| Crystal | Space group | System | Theory | Remark | Result | measured |
|---|---|---|---|---|---|---|
| pyrochlore scandium disilicate | Fd-3m, no. 227 | at 6 GPa | CHGNet 0.3.0 (machine-learned potential) | - | volume per atom 9.1 Å³/atom | Sc2Si2O7 (C2/m) at ambient pressure: volume = 11.47 Å³/atom (diffraction) |
| CdMgW2O8 | P2 | - | SevenNet-l3i5 (machine-learned potential) | - | wavenumber of the lowest-lying optical phonon at the Brillouin zone centre (negative if imaginary) 85.76 cm-1 | - |
| Na2AgI3 | P-3m1 | - | MACE-MPA-0 (machine-learned potential) | - | volume per atom 32.8 Å³/atom | - |
| Cu2WS4 | - | sheet, +4% uniaxial strain in its plane, at right angles to a shortest lattice vector | HSE06 | - | ionization potential 6.50 eV | - |
| TiV2NbO8 | Cmm2, no. 35 | -3% axial strain in the [001] direction | PBEsol | - | net spin moment 0.25 μB per atom | - |
| InAlPSb | Pmm2 | +1.5% shear strain between [010] and [100] | HSE06 | - | theoretical VBM–CBM gap 0.74 eV | - |
| ordered AlTe0.5Se0.25S0.25 | P3m1, no. 156 | - | PBE+D3(BJ) | - | lattice constant a 3.854 Å; c-axis lattice parameter 16.46 Å; density 3.720 g/cm3; average nearest-neighbor distance 2.517 Å | - |
| HfNb5N6 | P-31m, no. 162 | - | PBE | - | density of states within about 0.4 eV of the Fermi energy 0.367 states/eV per atom | - |
| BaSnNb2O6 | P4/mmm, no. 123 | - | MACE-MPA-0 (machine-learned potential) | - | arithmetic mean of the Voigt and Reuss shear moduli 49.23 GPa; VRH Young's modulus 135.0 GPa; c11 298.2 GPa; c12 116.1 GPa; c13 120.0 GPa; c33 267.8 GPa | - |
| ordered Zr0.5Ti0.5Cu | Pmma, no. 51 | - | EAM (force field) | doubtful: it relaxed to a cell whose proportions differ from the given one's by over 8% | wavenumber of the lowest-lying optical phonon at the Brillouin zone centre (negative if imaginary) 20.76 cm-1 | - |
| MnWCoNi | Fmmm, no. 69 | +1.5% biaxial strain parallel to (001) | LDA | - | longest W bond length in the first coordination shell 2.727 Å; out-of-plane strain normal to (001) -1.000 % | - |
| AlBiFe2O6 | R3 | - | RPBE | - | max. atomic spin moment ms 3.775 μ_B | - |
| AlBN2 | Amm2, no. 38 | at 1.5 GPa | HSE06 | - | theoretical min. direct gap 4.078 eV | - |
| IrAgCdSn | P21 | -0.8% biaxial strain in the (100) plane | PBE | - | lattice constant a 5.245 Å; cell parameter along the b axis 5.335 Å; c-axis lattice parameter 5.498 Å; density 11.56 g/cm3; average nearest-neighbor distance 2.713 Å; smallest first-neighbour distance of silver 2.697 Å | - |
| ordered Ge0.2Si0.8C | P3m1, no. 156 | - | PBE | - | density 3.730 g/cm3; average nearest-neighbor distance 1.907 Å; lattice constant a 3.134 Å; c-axis lattice parameter 12.82 Å; Ge-site bond length averaged over the 4 nearest neighbours 1.964 Å | - |
| ordered W0.5Mo0.5S2 | - | two-dimensional crystal, uniaxial strain εxx = +0.8%, x ∥ shortest lattice vector | PBEsol | - | wavenumber of the lowest-lying optical phonon at the Brillouin zone centre (negative if imaginary) 144.3 cm-1 | - |